Rb3FeO5 in I4/mcm, pH: 14 by a Pourbaix diagram (r2SCAN, with tabulated energies of ions and oxides) -> Pourbaix decomposition energy at pH 14 and 1.23 V 0.34 eV/atom, fraction of non-O, non-H atoms dissolved or released as gas at pH 14 and 1.23 V 75 %, V(O-containing solid products)/V(parent) at pH 14, E = 1.23 V 0.1